[PBEsol] spinel Cr2HgS4, +1.5% [001] uniaxial strain: density of electronic states g(E) within roughly 0.4 eV on either side of the Fermi level = 0.089 states/eV per atom, near-EF spin polarization = 38.33 %, maximum site-projected spin moment = 2.861 Bohr magnetons, strain-induced change in total energy = 0.780 meV/atom, σ_uniaxial (tensile > 0) = 0.942 GPa; vs measured: unstrained Cr2HgS4 (Fd-3m): ordered moment = 2.7 μB (for Cr, 1.5 K, neutron powder diffraction)
[RPBE] Fe2PtNi9 (space group P4/mmm): density of electronic states g(E) within roughly 0.4 eV on either side of the Fermi level = 1.011 states/eV per atom, near-EF spin polarization = -55.17 %, maximum site-projected spin moment = 2.853 Bohr magnetons
[r2SCAN] CGe5Si4Sn2 (space group Cm): density of electronic states g(E) within roughly 0.4 eV on either side of the Fermi level = 0.100 states/eV per atom
[PBEsol] CoNiPt6 (space group P4mm) (remark: not the ground state): density of electronic states g(E) within roughly 0.4 eV on either side of the Fermi level = 1.433 states/eV per atom, maximum site-projected spin moment = 2.034 Bohr magnetons
[LDA (VWN)] NbS8W3 (space group P-6m2): density of electronic states g(E) within roughly 0.4 eV on either side of the Fermi level = 0.188 states/eV per atom
[r2SCAN] NiPd4Pt3Si8 (space group Pm), +1.5% [100] uniaxial strain: density of electronic states g(E) within roughly 0.4 eV on either side of the Fermi level = 0.240 states/eV per atom
[PBEsol] NbO6TaV (space group C2/m): density of electronic states g(E) within roughly 0.4 eV on either side of the Fermi level = 0.396 states/eV per atom, near-EF spin polarization = 45.44 %
[optB88-vdW] GeSi7TaW3 (space group Cm): density of electronic states g(E) within roughly 0.4 eV on either side of the Fermi level = 0.215 states/eV per atom
[PBE] O8Ru3Ti (space group C2/m), -3% strain along [001], no Poisson relaxation: density of electronic states g(E) within roughly 0.4 eV on either side of the Fermi level = 0.687 states/eV per atom
[PBEsol] NaPd10Y (space group P6/mmm), -1.6% [0001] uniaxial strain: density of electronic states g(E) within roughly 0.4 eV on either side of the Fermi level = 0.815 states/eV per atom, strain-induced change in total energy = 2.675 meV/atom, σ_uniaxial (tensile > 0) = -3.298 GPa
[r2SCAN] O2W (space group P21/c): density of electronic states g(E) within roughly 0.4 eV on either side of the Fermi level = 0.144 states/eV per atom
[PBEsol] sigma-phase AlTa2, -1% [110] uniaxial strain: density of electronic states g(E) within roughly 0.4 eV on either side of the Fermi level = 0.624 states/eV per atom, strain-induced change in total energy = 1.433 meV/atom, σ_uniaxial (tensile > 0) = -2.726 GPa
[LDA] O4TiV (space group Pmn21): density of electronic states g(E) within roughly 0.4 eV on either side of the Fermi level = 0.380 states/eV per atom, near-EF spin polarization = 75.90 %, maximum site-projected spin moment = 0.765 Bohr magnetons
[r2SCAN] AgAs2CaCo (space group I-4m2), (001) in-plane biaxial strain of -0.5%: density of electronic states g(E) within roughly 0.4 eV on either side of the Fermi level = 0.460 states/eV per atom, maximum site-projected spin moment = 1.743 Bohr magnetons
[LDA] C4Ge2Hf3Si3 (space group P3m1): density of electronic states g(E) within roughly 0.4 eV on either side of the Fermi level = 0.288 states/eV per atom
[LAK] ordered Pt2Si0.25Ge0.75 (space group P-6m2): density of electronic states g(E) within roughly 0.4 eV on either side of the Fermi level = 0.405 states/eV per atom
[TPSS] alpha-CNb2 (space group Pnma), -1.6% [010] uniaxial strain: density of electronic states g(E) within roughly 0.4 eV on either side of the Fermi level = 0.395 states/eV per atom
[PBEsol] CMoSZr (space group P-6m2), (0001) in-plane biaxial strain of +0.5%: density of electronic states g(E) within roughly 0.4 eV on either side of the Fermi level = 0.523 states/eV per atom, strain-induced change in total energy = 0.568 meV/atom, average in-plane stress (tensile positive) = 1.596 GPa
[GFN1-xTB (tight binding)] S3W (space group P6/mmm): density of electronic states g(E) within roughly 0.4 eV on either side of the Fermi level = 0.304 states/eV per atom, relative total energy (P4/nmm phase taken as zero) = 25.17 meV/atom
[RPBE] AsAuBrSb (space group P3m1), under 2 GPa: density of electronic states g(E) within roughly 0.4 eV on either side of the Fermi level = 0.440 states/eV per atom
[r2SCAN] YMn2GeC (space group Cmcm), spins alternating (100) planes: density of electronic states g(E) within roughly 0.4 eV on either side of the Fermi level = 0.490 states/eV per atom, maximum site-projected spin moment = 2.436 Bohr magnetons
[rev-vdW-DF2] C2Hf2SiTa (space group P3m1), fixed TaTi2C2Si cell: density of electronic states g(E) within roughly 0.4 eV on either side of the Fermi level = 0.284 states/eV per atom
[PW91] CoHf6Ni3Si6 (space group Cm): density of electronic states g(E) within roughly 0.4 eV on either side of the Fermi level = 0.529 states/eV per atom
[PBE] O9TlW3 (space group P6mm), (10-10) in-plane biaxial strain of -1.2%: density of electronic states g(E) within roughly 0.4 eV on either side of the Fermi level = 0.142 states/eV per atom, average in-plane stress (tensile positive) = -5.760 GPa
[PBE] MnIrSi (space group Pnma): density of electronic states g(E) within roughly 0.4 eV on either side of the Fermi level = 0.471 states/eV per atom, near-EF spin polarization = -15.29 %, maximum site-projected spin moment = 3.712 Bohr magnetons; vs measured: ordered moment = 3.8 μB (for Mn, non-collinear cycloidal magnetic structure, neutron scattering)
[revPBE] CaMg2 (space group P63/mmc): density of electronic states g(E) within roughly 0.4 eV on either side of the Fermi level = 0.670 states/eV per atom
[r2SCAN] MgZn2-type Re2Y, fixed ZrRe2 cell: density of electronic states g(E) within roughly 0.4 eV on either side of the Fermi level = 0.661 states/eV per atom
[PBE] WMo6C7 (space group P-6m2), at 4 GPa: density of electronic states g(E) within roughly 0.4 eV on either side of the Fermi level = 0.218 states/eV per atom
[PBE+D3(BJ)] Hf3S2Se8V2 (space group P3m1), +2.4% strain along [1-100], no Poisson relaxation: density of electronic states g(E) within roughly 0.4 eV on either side of the Fermi level = 0.404 states/eV per atom, near-EF spin polarization = 65.92 %, maximum site-projected spin moment = 1.286 Bohr magnetons, strain-induced change in total energy = 4.004 meV/atom, σ_uniaxial (tensile > 0) = 2.479 GPa
[PBEsol] NbSe8Ti3 (space group Pm-3m), under 4.5 GPa (remark: doubtful): density of electronic states g(E) within roughly 0.4 eV on either side of the Fermi level = 0.899 states/eV per atom, near-EF spin polarization = 55.51 %, maximum site-projected spin moment = 0.862 Bohr magnetons
[AM05] face-centered cubic Ni, spin polarization neglected (remark: doubtful: the average over energy may be far from the value at the Fermi level itself, and can even change the other way): density of electronic states g(E) within roughly 0.4 eV on either side of the Fermi level = 2.122 states/eV per atom
[PBE] Nb5N6 (space group P63/mcm) (remark: doubtful): density of electronic states g(E) within roughly 0.4 eV on either side of the Fermi level = 0.293 states/eV per atom